Relaxed structures from a DFT study of Cu on Y's site in Y3Al5O12 (Ia-3d)

They can include metastable forms and reference structures, such as a clean host or a free molecule. Learned potentials proposed many of the starting structures, and made any amorphous part.

A periodic cell (Al20CuO48Y11, charge +3, atomic moments summing to 0.9 μB), relaxed in r2SCAN with forces of up to 0.24 eV/Å left:
80
Lattice="6.0052 6.0052 -6.0052 6.0052 6.0052 6.0052 6.0052 -6.0052 -6.0052" pbc="T T T"
O 11.872 0.663 -9.993
Al 10.53 -0.015 -9.01
Al 9.037 2.994 -9.013
O 13.311 2.471 -8.597
O 9.411 1.199 -8.416
Al 11.993 3.057 -7.485
O 8.441 3.346 -7.242
O 7.8 -0.403 -6.596
O 6.607 -4.214 -6.36
O 11.419 1.783 -6.399
O 12.632 4.25 -6.38
Al 9.027 -1.523 -5.987
Y 9 1.487 -6.019
Al 9.096 4.455 -6.044
Y 15.023 4.536 -5.984
Al 6.014 5.996 -6.013
Al 11.97 -0.007 -5.932
O 6.586 1.773 -5.671
O 7.788 5.59 -5.613
O 10.232 -0.381 -5.387
O 13.81 6.404 -5.419
O 14.424 2.641 -4.833
O 9.649 3.371 -4.794
O 8.502 -2.738 -4.747
Y 6.03 -2.953 -4.519
Al 6.003 2.994 -4.526
Y 12.04 3.006 -4.527
O 6.392 -0.609 -4.234
O 12.403 0.608 -4.218
O 11.679 5.391 -4.248
O 8.677 1.193 -3.656
O 15.42 4.806 -3.647
O 4.785 2.397 -3.393
O 7.245 3.465 -3.402
O 13.243 8.413 -3.387
O 8.872 6.009 -3.266
Al 8.962 2.936 -3.079
Y 4.527 0.017 -3.038
Al 7.492 0.063 -3.021
Y 10.534 0.077 -2.975
Al 10.651 5.889 -2.983
Y 13.568 6.029 -3.022
Al 9.005 -2.746 -2.937
O 4.823 -2.392 -2.656
O 13.243 3.608 -2.654
O 10.786 2.437 -2.649
O 8.646 -1.1 -2.359
O 2.643 1.232 -2.42
O 9.342 4.821 -2.429
Cu 6.986 6.57 -2.445
O 6.377 0.655 -1.798
O 5.684 5.399 -1.777
O 11.656 6.628 -1.817
Y 6.071 2.993 -1.541
Al 12.023 3.007 -1.515
Y 12.058 9.016 -1.507
O 9.619 8.645 -1.295
O 8.467 2.667 -1.232
O 3.634 3.407 -1.245
O 7.721 6.441 -0.709
O 4.235 -0.359 -0.642
O 10.277 0.396 -0.529
O 11.379 4.234 -0.415
Y 2.999 1.509 -0.184
Al 9.02 7.541 -0.063
Al 6.023 0.024 -0.023
Al 9.029 1.527 -0.001
Al 12.015 6.004 -0.018
Y 8.963 4.491 0.071
O 5.331 1.775 0.411
O 6.615 4.228 0.37
O 11.421 10.252 0.374
O 10.177 6.365 0.549
O 9.66 2.631 1.222
Al 6.003 3.001 1.496
O 8.663 4.792 2.385
O 4.779 3.587 2.641
Al 7.541 6.005 2.983
Al 9.032 9.023 2.961
O 6.422 5.416 4.224

A periodic cell (Al20CuO48Y11, charge +4, net moment 2 μB), relaxed in HSE06 with forces of up to 0.14 eV/Å left:
80
Lattice="6.0052 6.0052 -6.0052 6.0052 6.0052 6.0052 6.0052 -6.0052 -6.0052" pbc="T T T"
O 11.854 0.562 -10.094
Al 10.512 -0.013 -9.087
Al 9.006 -2.98 -8.983
O 13.216 2.384 -8.578
O 9.405 1.18 -8.446
Al 11.936 2.992 -7.465
O 8.454 3.297 -7.24
O 7.779 -0.382 -6.621
O 12.596 4.188 -6.363
O 6.605 -4.229 -6.328
O 11.376 1.76 -6.346
Y 14.947 4.512 -6.055
Al 8.992 -1.511 -6
Y 8.994 1.452 -6.025
Al 9.094 4.398 -6.044
Al 11.998 5.978 -5.993
Al 17.931 6.02 -5.986
Al 11.996 -0.006 -5.928
O 6.568 1.763 -5.689
O 7.705 5.494 -5.689
O 10.227 -0.393 -5.402
O 13.77 6.378 -5.419
O 8.396 -2.647 -4.784
O 14.463 2.629 -4.806
Al 5.511 2.753 -4.787
O 9.531 3.338 -4.718
Y 6.015 -2.96 -4.523
Y 12.092 2.976 -4.498
O 6.343 -0.613 -4.24
O 12.413 0.569 -4.208
O 11.6 5.368 -4.221
O 8.628 1.197 -3.597
O 15.393 4.777 -3.645
O 9.219 7.182 -3.619
O 13.239 8.381 -3.389
O 4.866 2.411 -3.274
Al 10.471 6.061 -3.077
Y 4.506 -0.056 -2.968
Y 10.526 -0.068 -3.011
Al 7.483 -0.03 -3.019
Al 9.225 2.8 -2.975
Y 13.506 5.987 -3.015
Al 15.032 8.96 -3.025
O 7.938 4.867 -2.932
O 4.804 -2.412 -2.655
Cu 7.469 6.601 -2.712
O 10.893 2.329 -2.63
O 13.25 3.599 -2.63
O 8.634 -1.229 -2.423
O 2.67 1.223 -2.391
O 9.274 4.739 -2.442
O 6.373 0.582 -1.783
O 11.585 6.584 -1.832
O 5.521 5.282 -1.739
Y 12.082 9.012 -1.569
Al 12.062 2.989 -1.482
Y 6.039 2.891 -1.43
O 8.403 2.639 -1.302
O 9.617 8.634 -1.256
O 3.64 3.386 -1.207
O 7.722 6.416 -0.719
O 4.208 -0.384 -0.584
O 10.21 0.369 -0.585
O 11.347 4.206 -0.413
Al 11.982 5.965 -0.055
Al 8.972 7.52 -0.067
Y 2.98 1.515 -0.037
Al 8.977 1.498 -0.023
Y 8.973 4.498 0.079
O 11.319 10.207 0.341
O 5.374 1.785 0.379
O 6.64 4.203 0.351
O 10.189 6.426 0.594
O 9.615 2.621 1.179
Al 6.027 2.995 1.494
O 8.651 4.773 2.395
O 4.817 3.602 2.627
Al 3.047 3.034 2.981
Al 7.55 6.009 3.015
O 6.43 5.399 4.263

A periodic cell (Al20CuO48Y11, charge +2), relaxed in HSE06 with forces of up to 0.15 eV/Å left:
80
Lattice="6.0052 6.0052 -6.0052 6.0052 6.0052 6.0052 6.0052 -6.0052 -6.0052" pbc="T T T"
O 11.586 0.739 -10.417
Al 10.634 -0.076 -9.275
Al 9.054 2.94 -9.018
O 13.291 2.22 -8.561
O 9.535 1.087 -8.445
Al 11.998 2.915 -7.481
O 8.472 3.281 -7.24
O 7.803 -0.349 -6.574
O 6.623 -4.181 -6.467
O 12.603 4.164 -6.386
O 11.399 1.72 -6.326
Al 9.006 -1.514 -5.986
Al 5.992 0.008 -5.99
Y 8.992 1.492 -5.97
Al 8.988 4.493 -6.038
Y 14.989 4.514 -6.036
Al 11.998 5.969 -5.996
Al 12.021 0.048 -5.72
O 6.576 1.834 -5.607
O 7.765 5.631 -5.631
O 10.236 -0.371 -5.394
O 13.794 6.366 -5.416
O 8.392 -2.662 -4.777
O 14.381 2.647 -4.775
O 9.498 3.413 -4.733
Y 6.007 -3.072 -4.55
Al 5.819 3.013 -4.545
Y 12.03 3.051 -4.485
O 6.351 -0.585 -4.216
O 11.647 5.366 -4.2
O 12.378 0.663 -4.086
O 15.42 4.741 -3.661
O 8.589 1.282 -3.567
O 9.321 7.192 -3.592
O 6.947 3.84 -3.359
O 13.252 8.378 -3.368
O 4.756 2.328 -3.348
Al 9.043 -2.941 -3.017
Y 4.504 -0.047 -2.983
Al 7.48 0.014 -3.014
Al 2.999 2.989 -2.989
Al 9.024 3.034 -2.976
Al 10.553 6.015 -3.004
Y 13.587 5.997 -2.985
Y 10.481 0.03 -2.932
O 4.855 -2.472 -2.663
O 10.766 2.552 -2.632
O 13.244 3.646 -2.637
O 6.226 4.854 -2.569
O 8.612 -1.218 -2.434
O 2.645 1.203 -2.367
Cu 8.068 6.538 -2.419
O 9.2 5.041 -2.324
O 6.372 0.592 -1.768
O 11.67 6.614 -1.794
Al 12.019 3.076 -1.506
Y 12.043 9.016 -1.502
Y 5.963 2.853 -1.449
O 8.368 2.707 -1.245
O 3.643 3.401 -1.212
O 9.584 8.618 -1.223
O 10.171 0.393 -0.699
O 4.236 -0.399 -0.607
O 7.698 6.414 -0.538
O 11.37 4.24 -0.358
Al 12.025 0.017 -0.037
Y 2.922 1.453 -0.033
Al 8.982 1.515 -0.039
Y 8.975 4.508 0.066
Al 9.011 7.54 0.051
O 11.306 10.236 0.33
O 5.381 1.756 0.428
O 6.535 4.254 0.357
O 10.184 6.371 0.603
O 9.565 2.651 1.181
Al 6.014 2.991 1.519
O 8.636 4.779 2.428
O 4.794 3.58 2.646
Al 7.515 5.984 3.09
O 6.312 5.348 4.193

A periodic cell (Al20CuO48Y11, charge +1, net moment 1 μB), relaxed in HSE06 with forces of up to 0.14 eV/Å left:
80
Lattice="6.0052 6.0052 -6.0052 6.0052 6.0052 6.0052 6.0052 -6.0052 -6.0052" pbc="T T T"
O 11.729 0.646 -10.176
Al 9.026 3.007 -8.987
Al 10.582 -0.018 -8.921
O 13.218 2.282 -8.721
O 9.413 1.224 -8.394
Al 11.997 2.944 -7.516
O 8.405 3.397 -7.178
O 7.789 -0.357 -6.619
O 6.587 -4.199 -6.373
O 11.387 1.779 -6.364
O 12.613 4.177 -6.403
Al 9.008 -1.485 -5.999
Y 9.014 1.491 -6.008
Y 15.006 4.503 -5.998
Al 9.009 4.508 -5.94
O 6.598 1.792 -5.66
O 10.212 -0.37 -5.355
O 13.788 6.366 -5.408
O 7.77 5.713 -5.287
O 8.421 -2.659 -4.794
O 14.428 2.671 -4.789
O 9.612 3.356 -4.768
Y 5.954 -2.88 -4.568
Al 6.018 3.005 -4.502
Y 12.021 2.992 -4.513
O 6.371 -0.614 -4.239
O 12.349 0.62 -4.179
O 11.629 5.409 -4.235
Cu 7.476 6.696 -3.702
O 8.661 1.149 -3.607
O 15.421 4.838 -3.617
O 9.251 7.124 -3.608
O 4.791 2.419 -3.368
O 7.259 3.482 -3.377
O 13.242 8.398 -3.354
Al 9.03 -2.974 -2.995
Y 4.505 0.042 -3.022
Al 7.494 -0.023 -3.003
Y 10.512 -0.024 -3.035
Al 8.952 2.901 -3.018
Al 15.029 3.043 -3.025
Al 10.519 6.018 -3.03
Y 13.544 6.016 -3.017
O 13.222 3.625 -2.66
O 4.828 -2.398 -2.649
O 10.775 2.42 -2.637
O 8.619 -1.25 -2.404
O 2.635 1.233 -2.405
O 9.499 4.692 -2.33
O 6.357 0.573 -1.801
O 11.626 6.635 -1.827
O 5.599 5.34 -1.699
Al 12.014 3.012 -1.53
Y 6.045 3.107 -1.526
Y 12.03 9.01 -1.491
O 8.403 2.642 -1.192
O 3.579 3.399 -1.23
O 9.589 8.638 -1.224
O 4.172 -0.359 -0.592
O 10.215 0.369 -0.575
O 7.796 6.373 -0.453
O 11.378 4.249 -0.435
Y 3.038 1.556 -0.128
Al 5.997 0.001 -0.025
Al 11.969 0.008 -0.047
Al 8.997 1.512 0.014
Al 6.024 5.998 -0.015
Al 11.998 6.035 -0.027
Al 9.011 7.511 0.016
Y 8.915 4.537 0.07
O 5.373 1.788 0.358
O 6.624 4.203 0.422
O 11.433 10.241 0.367
O 10.237 6.378 0.612
O 9.631 2.636 1.227
Al 6.017 2.968 1.502
O 8.655 4.798 2.426
O 4.79 3.541 2.645
Al 7.51 6.018 2.999
O 6.39 5.41 4.231

A periodic cell (Al20CuO48Y11), relaxed in HSE06:
80
Lattice="6.0052 6.0052 -6.0052 6.0052 6.0052 6.0052 6.0052 -6.0052 -6.0052" pbc="T T T"
O 11.744 0.632 -10.162
Al 10.576 -0.016 -8.922
O 13.239 2.29 -8.707
O 9.406 1.229 -8.406
Al 12.006 2.944 -7.51
O 8.405 3.396 -7.179
O 7.802 -0.346 -6.625
O 6.595 -4.209 -6.363
O 11.386 1.777 -6.366
O 12.614 4.179 -6.396
Al 9.01 -1.479 -6.003
Y 9.014 1.503 -5.987
Y 15.006 4.507 -5.995
Al 9.012 4.509 -5.944
O 6.593 1.785 -5.678
O 10.212 -0.368 -5.356
O 13.784 6.365 -5.397
O 7.779 5.706 -5.291
O 8.417 -2.642 -4.796
O 14.425 2.677 -4.785
O 9.633 3.364 -4.778
Y 5.966 -2.886 -4.558
Al 6.002 2.981 -4.512
Y 12.005 2.988 -4.505
O 6.382 -0.597 -4.232
O 12.35 0.609 -4.177
O 11.611 5.407 -4.229
Cu 7.507 6.686 -3.682
O 8.668 1.177 -3.609
O 15.413 4.837 -3.61
O 9.275 7.162 -3.632
O 4.769 2.406 -3.377
O 7.228 3.433 -3.392
O 13.239 8.402 -3.359
Al 3.021 -2.988 -2.999
Al 9.037 -2.969 -3
Y 4.506 0.032 -3.034
Al 7.504 0.005 -3
Y 10.508 0.019 -3.021
Al 8.981 3.015 -2.988
Al 15.019 3.039 -3.02
Al 10.442 5.921 -2.985
Y 13.512 6.021 -3.017
O 13.216 3.625 -2.655
O 4.836 -2.402 -2.644
O 10.806 2.356 -2.634
O 8.624 -1.234 -2.4
O 2.627 1.23 -2.404
O 9.418 4.703 -2.337
O 6.351 0.569 -1.795
O 11.61 6.614 -1.832
O 5.595 5.342 -1.7
Al 12.008 3.002 -1.522
Y 6.051 3.096 -1.541
Y 12.017 9 -1.501
O 8.38 2.606 -1.195
O 3.576 3.398 -1.23
O 9.593 8.646 -1.219
O 4.172 -0.356 -0.599
O 10.217 0.368 -0.545
O 11.436 4.234 -0.393
O 7.785 6.398 -0.429
Y 3.04 1.557 -0.114
Y 8.962 4.548 -0.092
Al 5.987 -0.002 -0.012
Al 11.981 0 -0.031
Al 8.993 1.515 0.027
Al 6.032 5.992 -0.011
Al 12.005 6.025 -0.035
Al 9.011 7.517 0.023
O 5.376 1.793 0.35
O 6.633 4.2 0.4
O 11.425 10.229 0.364
O 10.245 6.382 0.599
O 9.636 2.656 1.212
Al 6.02 2.978 1.491
O 8.662 4.8 2.436
O 4.795 3.55 2.637
Al 7.508 6.005 2.999
O 6.388 5.405 4.239

A periodic cell (Al20CuO48Y11, charge -1, net moment 1 μB), relaxed in HSE06:
80
Lattice="6.0052 6.0052 -6.0052 6.0052 6.0052 6.0052 6.0052 -6.0052 -6.0052" pbc="T T T"
O 11.594 0.656 -10.295
Al 10.576 0.01 -9.054
Al 9.009 2.979 -9.003
O 13.228 2.56 -8.619
O 9.395 1.186 -8.409
Al 12.006 3.026 -7.498
O 8.413 3.333 -7.228
O 7.789 -0.366 -6.615
O 6.627 -4.205 -6.398
O 11.41 1.796 -6.367
O 12.605 4.223 -6.338
Al 9.002 -1.513 -6.024
Al 12.002 0.004 -6.001
Y 9.009 1.493 -6.014
Al 9.012 4.493 -6.03
Y 15.025 4.503 -6.009
Al 6.031 6.009 -5.981
Al 12.009 5.998 -5.984
O 6.609 1.801 -5.637
O 7.79 5.614 -5.565
O 10.22 -0.37 -5.434
O 13.81 6.359 -5.388
O 8.387 -2.612 -4.804
O 14.409 2.632 -4.806
O 9.608 3.363 -4.801
Y 6.039 -3.093 -4.467
Al 6.012 3.023 -4.502
Y 12.009 3.01 -4.497
O 6.363 -0.576 -4.209
O 12.375 0.608 -4.22
O 11.624 5.404 -4.191
O 9.425 7.29 -3.661
O 8.643 1.215 -3.612
O 15.402 4.785 -3.594
O 4.811 2.395 -3.368
O 13.213 8.388 -3.358
O 7.227 3.605 -3.346
Y 4.503 -0.017 -2.988
Al 7.511 -0.005 -3.002
Y 10.509 -0.012 -2.992
Al 3.015 2.993 -3
Al 9.016 2.996 -3.009
Al 10.442 6.049 -3.015
Y 13.512 5.994 -2.993
Al 8.982 8.982 -3.008
O 4.77 -2.401 -2.629
O 10.799 2.43 -2.634
O 13.229 3.611 -2.638
Cu 7.506 5.452 -2.451
O 8.666 -1.186 -2.387
O 2.644 1.205 -2.429
O 9.334 4.809 -2.383
O 6.381 0.598 -1.782
O 5.678 5.384 -1.808
O 11.621 6.595 -1.784
Y 5.988 2.957 -1.481
Al 12.016 3.019 -1.491
Y 11.998 9.01 -1.502
O 8.413 2.631 -1.206
O 3.616 3.345 -1.208
O 9.625 8.642 -1.211
O 4.238 -0.376 -0.604
O 10.217 0.366 -0.632
O 7.786 6.346 -0.604
O 11.397 4.208 -0.344
Al 9.015 1.488 0.003
Y 9.024 4.482 0.045
Al 11.998 6 0.008
Al 9.001 7.503 -0.022
Y 2.969 1.462 0.088
O 5.43 1.781 0.369
O 6.6 4.207 0.369
O 11.393 10.216 0.364
O 10.203 6.369 0.605
O 9.582 2.631 1.22
Al 5.998 2.998 1.513
O 8.632 4.782 2.403
O 4.796 3.633 2.635
Al 7.502 6.003 3.006
O 6.347 5.388 4.187

A periodic cell (Al20CuO48Y11, charge -2), relaxed in HSE06:
80
Lattice="6.0052 6.0052 -6.0052 6.0052 6.0052 6.0052 6.0052 -6.0052 -6.0052" pbc="T T T"
O 11.607 0.644 -10.27
Al 10.592 -0.004 -9.009
Al 9.011 2.991 -9.012
O 13.227 2.544 -8.62
O 9.395 1.196 -8.415
Al 12.008 3.019 -7.492
O 8.412 3.332 -7.223
O 7.803 -0.374 -6.618
O 6.619 -4.214 -6.387
O 11.396 1.8 -6.364
O 12.607 4.219 -6.336
Al 9.013 -1.515 -6.012
Y 9.018 1.485 -6.003
Al 9.01 4.489 -6.024
Y 15.024 4.509 -5.999
Al 6.029 5.995 -5.969
Al 12.008 6.008 -5.996
O 6.604 1.775 -5.667
O 7.79 5.615 -5.549
O 10.222 -0.378 -5.406
O 13.811 6.363 -5.384
O 8.395 -2.624 -4.796
O 14.415 2.662 -4.779
O 9.621 3.359 -4.805
Y 6.023 -3.08 -4.469
Al 6.002 2.972 -4.51
Y 11.999 3 -4.492
O 6.377 -0.588 -4.209
O 12.347 0.617 -4.187
O 11.623 5.411 -4.201
O 8.669 1.183 -3.622
O 15.4 4.793 -3.58
O 9.409 7.264 -3.648
O 4.78 2.387 -3.37
O 7.223 3.445 -3.381
O 13.213 8.384 -3.362
Y 4.505 -0.007 -2.999
Al 7.519 -0.007 -2.999
Y 10.507 -0.012 -2.993
Al 3.007 2.999 -2.988
Al 8.988 3.021 -3.002
Al 10.427 6.004 -3
Y 13.511 5.999 -2.999
Al 8.983 8.968 -2.994
Cu 7.511 5.891 -2.891
O 4.777 -2.4 -2.623
O 10.797 2.402 -2.627
O 13.215 3.613 -2.631
O 8.664 -1.201 -2.374
O 2.631 1.204 -2.417
O 9.389 4.749 -2.355
O 6.379 0.578 -1.788
O 11.623 6.581 -1.793
O 5.624 5.356 -1.749
Al 12.005 3.008 -1.489
Y 6.026 3.054 -1.522
Y 11.998 8.999 -1.507
O 8.401 2.615 -1.2
O 3.592 3.336 -1.202
O 9.622 8.637 -1.19
O 4.232 -0.381 -0.606
O 10.218 0.365 -0.606
O 7.788 6.382 -0.443
O 11.42 4.203 -0.336
Y 8.988 4.525 -0.051
Al 9.015 1.5 0.016
Al 6.024 6.003 -0.02
Al 12.007 5.989 0.002
Al 9.011 7.511 0.029
Y 2.985 1.462 0.076
O 5.421 1.788 0.345
O 6.613 4.201 0.388
O 11.395 10.196 0.369
O 10.234 6.372 0.614
O 9.591 2.656 1.213
Al 5.998 2.984 1.501
O 8.634 4.788 2.423
O 4.795 3.606 2.636
Al 7.494 6 3.008
O 6.347 5.375 4.201

A periodic cell (Al20CuO48Y11, net moment 2 μB), relaxed in HSE06 with forces of up to 0.15 eV/Å left:
80
Lattice="6.0052 6.0052 -6.0052 6.0052 6.0052 6.0052 6.0052 -6.0052 -6.0052" pbc="T T T"
O 11.831 0.608 -10.155
Al 10.609 -0.001 -9.009
Al 9.026 2.993 -9.01
Al 14.97 3.001 -8.992
O 13.223 2.502 -8.615
O 9.428 1.192 -8.417
Al 11.998 3.023 -7.492
O 8.418 3.345 -7.227
O 7.791 -0.367 -6.625
O 6.609 -4.21 -6.379
O 11.403 1.794 -6.372
O 12.598 4.228 -6.344
Al 9.012 -1.503 -6.026
Y 9.014 1.494 -6.016
Al 9.027 4.482 -6.019
Y 15.018 4.51 -6
Al 6.037 5.991 -5.994
Al 11.994 6.008 -5.998
O 6.594 1.775 -5.673
O 10.247 -0.374 -5.46
O 7.792 5.605 -5.472
O 13.796 6.37 -5.391
O 8.414 -2.629 -4.805
O 14.423 2.66 -4.789
O 9.62 3.364 -4.795
Y 6.043 -3.004 -4.483
Al 5.993 2.979 -4.524
Y 12.005 3.01 -4.503
O 6.378 -0.603 -4.22
O 12.365 0.612 -4.206
O 11.593 5.412 -4.197
O 8.668 1.186 -3.627
O 15.434 4.813 -3.598
O 9.186 7.146 -3.609
O 4.788 2.383 -3.376
O 7.217 3.496 -3.401
O 13.229 8.394 -3.37
Y 4.506 0 -3.006
Al 7.511 -0.001 -3.005
Y 10.509 -0.001 -3.007
Al 3.021 3.011 -3.006
Al 8.963 3.002 -3.023
Cu 7.527 6.011 -3.007
Al 10.418 6.003 -3.005
Y 13.516 6.005 -3.006
O 4.79 -2.384 -2.636
O 10.774 2.452 -2.633
O 13.229 3.615 -2.642
O 8.667 -1.189 -2.384
O 2.632 1.213 -2.401
O 9.188 4.861 -2.402
O 5.831 5.399 -1.865
O 6.377 0.601 -1.791
O 11.593 6.596 -1.814
Y 6.045 3.006 -1.528
Al 12.01 3.015 -1.501
Y 12.006 8.997 -1.51
O 8.413 2.627 -1.205
O 3.624 3.372 -1.225
O 9.619 8.644 -1.215
O 4.21 -0.365 -0.613
O 10.246 0.372 -0.551
O 7.794 6.404 -0.536
O 11.389 4.22 -0.373
Y 2.974 1.492 -0.007
Al 9.011 1.502 0.015
Y 8.977 4.514 -0.002
Al 6.04 6.018 -0.019
Al 11.995 6.001 -0.013
Al 9.026 7.526 0.01
O 5.383 1.783 0.368
O 6.609 4.208 0.369
O 11.403 10.214 0.361
O 10.218 6.368 0.609
O 9.63 2.632 1.219
Al 6.005 2.988 1.495
O 8.638 4.791 2.395
O 4.769 3.55 2.627
Al 7.507 6.004 2.999
O 6.361 5.391 4.201

A periodic cell (Al20CuO48Y11, charge +2, net moment 2 μB), relaxed in HSE06:
80
Lattice="6.0052 6.0052 -6.0052 6.0052 6.0052 6.0052 6.0052 -6.0052 -6.0052" pbc="T T T"
O 11.634 0.741 -10.369
Al 10.584 -0.019 -9.273
Al 9.037 2.968 -9.021
O 13.236 2.305 -8.6
O 9.498 1.118 -8.442
Al 11.986 2.949 -7.495
O 8.453 3.302 -7.231
O 7.802 -0.352 -6.571
O 6.64 -4.184 -6.436
O 11.419 1.716 -6.353
O 12.591 4.178 -6.374
Al 9.014 -1.512 -5.988
Al 5.992 0.009 -5.99
Y 8.992 1.496 -5.976
Al 8.993 4.491 -6.018
Y 14.986 4.514 -6.032
Al 11.988 5.97 -5.977
Al 12.026 0.049 -5.747
O 6.576 1.841 -5.599
O 7.777 5.631 -5.553
O 10.246 -0.366 -5.408
O 13.788 6.363 -5.399
O 8.409 -2.661 -4.778
O 14.393 2.632 -4.788
O 9.534 3.384 -4.745
Al 5.809 3.024 -4.552
Y 6.017 -3.041 -4.533
Y 12.042 3.041 -4.489
O 6.351 -0.58 -4.213
O 11.63 5.372 -4.184
O 12.403 0.649 -4.117
O 8.598 1.284 -3.562
O 15.43 4.749 -3.648
O 9.306 7.192 -3.487
O 13.242 8.395 -3.366
O 4.767 2.335 -3.341
O 6.915 3.883 -3.344
Al 9.018 -2.964 -2.994
Y 4.495 -0.049 -2.984
Al 7.482 0.021 -3.007
Al 3.006 2.987 -2.988
Al 9.101 3.023 -2.958
Al 10.512 5.981 -2.968
Y 13.551 6.001 -2.982
Y 10.488 0.016 -2.931
O 4.818 -2.436 -2.657
O 10.814 2.471 -2.63
O 13.255 3.642 -2.641
O 6.29 4.948 -2.556
Cu 7.811 6.354 -2.609
O 8.613 -1.206 -2.423
O 2.65 1.208 -2.358
O 9.248 4.865 -2.376
O 6.365 0.593 -1.762
O 11.655 6.607 -1.78
Al 12.042 3.054 -1.503
Y 12.029 9.018 -1.504
Y 5.977 2.837 -1.443
O 8.367 2.666 -1.244
O 3.662 3.405 -1.212
O 9.598 8.651 -1.216
O 10.186 0.389 -0.664
O 4.227 -0.389 -0.594
O 7.734 6.409 -0.644
O 11.384 4.232 -0.37
Al 0.025 0.025 -0.023
Y 2.936 1.461 -0.013
Al 8.979 1.505 -0.024
Y 9.002 4.493 0.027
Al 9.016 7.537 0.005
O 6.545 4.257 0.334
O 11.314 10.253 0.33
O 5.38 1.767 0.429
O 10.178 6.366 0.588
O 9.572 2.649 1.182
Al 6.007 3.008 1.52
O 8.629 4.786 2.412
O 4.789 3.602 2.646
Al 7.525 5.993 3.079
O 6.333 5.37 4.205

A periodic cell (Al20CuO48Y11, charge +1, net moment 3 μB), relaxed in HSE06 with forces of up to 0.16 eV/Å left:
80
Lattice="6.0052 6.0052 -6.0052 6.0052 6.0052 6.0052 6.0052 -6.0052 -6.0052" pbc="T T T"
O 11.783 0.661 -10.182
Al 9.029 -2.971 -9.001
Al 10.588 0.026 -8.995
Al 9.031 2.992 -9.012
O 13.234 2.292 -8.589
O 9.413 1.211 -8.407
Al 11.981 2.973 -7.484
O 8.418 3.358 -7.231
O 7.782 -0.362 -6.629
O 6.604 -4.201 -6.395
O 12.609 4.203 -6.38
O 11.354 1.79 -6.345
Al 8.981 -1.508 -6.02
Al 11.933 -0.008 -6.023
Y 8.978 1.514 -5.997
Al 9.007 4.502 -6.013
Y 15.023 4.532 -6.002
O 6.586 1.781 -5.69
O 7.786 5.641 -5.495
O 10.212 -0.379 -5.441
O 13.798 6.361 -5.399
O 8.381 -2.633 -4.791
O 14.446 2.71 -4.768
O 9.601 3.39 -4.78
Y 6.027 -2.955 -4.535
Al 5.995 2.986 -4.535
Y 11.985 3.057 -4.51
O 12.425 0.606 -4.255
O 6.38 -0.607 -4.229
O 11.582 5.405 -4.204
O 8.68 1.169 -3.622
O 15.446 4.834 -3.59
O 9.223 7.188 -3.635
O 4.779 2.391 -3.39
O 7.214 3.434 -3.399
O 13.232 8.408 -3.39
Cu 7.458 6.333 -3.078
Y 4.526 0.006 -2.991
Al 7.507 -0.002 -3.014
Y 10.498 -0.017 -3.015
Al 8.953 3.016 -3.018
Al 10.406 5.999 -2.996
Y 13.509 6.018 -3.014
O 4.832 -2.409 -2.658
O 10.777 2.448 -2.653
O 13.225 3.631 -2.651
O 8.636 -1.233 -2.403
O 2.641 1.218 -2.409
O 9.162 4.927 -2.326
O 5.872 5.519 -1.874
O 6.385 0.603 -1.795
O 11.598 6.607 -1.827
Y 6.062 2.993 -1.548
Al 12.008 3.016 -1.522
Y 12.026 9.002 -1.529
O 8.42 2.631 -1.204
O 3.63 3.398 -1.226
O 9.613 8.632 -1.215
O 4.215 -0.371 -0.626
O 10.245 0.372 -0.576
O 11.386 4.222 -0.39
O 7.735 6.492 -0.248
Al 0.049 -0.015 -0.044
Al 5.987 0.003 -0.006
Y 2.988 1.496 -0.035
Al 9.012 1.498 0.007
Y 8.989 4.483 0.008
Al 12.003 6.006 -0.031
Al 9.122 7.587 0.096
O 6.577 4.222 0.334
O 11.413 10.226 0.343
O 5.385 1.778 0.356
O 10.237 6.354 0.606
O 9.641 2.628 1.209
Al 6.004 2.989 1.473
O 8.668 4.786 2.39
O 4.777 3.567 2.615
Al 3.006 3 3
Al 7.54 5.995 2.994
O 6.36 5.402 4.162
